Simulation summary

formula	symmetry	case	method	result	lab value
(11-20)-oriented MgCdTe2 surface	P3m1, No. 156	6.9 Å film	HSE06@PBE	electron affinity χ 3.21 eV	-
MgAl2S4 (magnesium thioaluminate)	Fd-3m, No. 227	-	hybrid DFT (HSE06)	calculated energy band gap 3.51 eV	MgAl2S4 (Pnma): optical gap 4.33 eV (at 13 K, by optical absorption, on a single crystal)